Simulation summary

Formula  Space group  System  Method  Result  lab value
YTbSe2  R-3m  -  r2SCAN  E_form -2.03 eV atom⁻¹  -
Ni4MgH4  I4/m  -  PBEsol  bulk modulus K 148 GPa  -
In6SnO14H7  P1  wavelength: 633, thickness: 10  r²SCAN, from the optical spectrum  conduction-electron plasma energy 2.61 eV  -
GaFe5  Cmmm  -  r2SCAN  bulk modulus K 150 GPa  -
VSc2B4N  R-3m  -  r2SCAN  elastic shear modulus 216 GPa; E 493 GPa  -
ordered CaTa0.5Nb0.5O2F  Pm  -  r2SCAN  E_form -3.30 eV atom⁻¹  -
Ta3CsTe3  P63/m  -  r2SCAN  calculated VBM–CBM gap 0.00 eV  -
In2TlI3  P-3m1  (01-11) surface  r²SCAN+rVV10  surface energy γ 0.25 J/m^2  -
ScGa2  Imma  -  r2SCAN  mean atomic volume 17.7 Å^3/atom  volume 18.06 Å³/atom (diffraction)
Lu3BN  R-3m  -  r2SCAN  mean atomic volume 17.3 Å^3/atom  -
MgTiF6  R-3  -  DD-r²SCANH  calculated VBM–CBM gap 10.63 eV  -
B2 CoSc  -  -  r2SCAN  bulk modulus K 101 GPa  -
lutetium sesquioxide (Lu2O3)  R-3c  temperature: 300, mass of: O, mass: 4.0  Boltzmann equation in r²SCAN, with O's mass set to 4  relative coherence contribution to the lattice thermal conductivity at room temperature (BTE, r2SCAN, one element's mass changed) 1.00 %; Γ_4ph/Γ_total of heat-carrying phonons at room temperature (r2SCAN, BTE, mass of one element changed) 4.0 %; mean free path above which phonons carry half of the heat at room temperature (Boltzmann transport equation, r²SCAN, altered mass for one element) 135.4 nm; lattice thermal conductivity along the a axis at room temperature from the Boltzmann transport equation in r2SCAN with the atomic mass of one element changed 28.14 W/(m K); r2SCAN lattice thermal conductivity κ_lat in the b direction at room temperature from the Boltzmann transport equation with one element's mass altered 28.14 W/(m K); κ_ph ∥ c (300 K, phonon BTE, DFT-r2SCAN, modified mass for one element) 24.53 W/(m K)  -
Ba7Ca2Si12O15C6N20  P1  -  PBE0  calculated smallest valence-to-conduction band separation at the same k-point 5.87 eV; theoretical density 3.52 g/cm^3  -
CsCuPTeSe2  P21/c  -  r2SCAN  E_form -0.57 eV atom⁻¹  -
TlGa2I3  P21/m  (010) surface  r²SCAN+rVV10  surface energy γ 0.25 J/m^2  -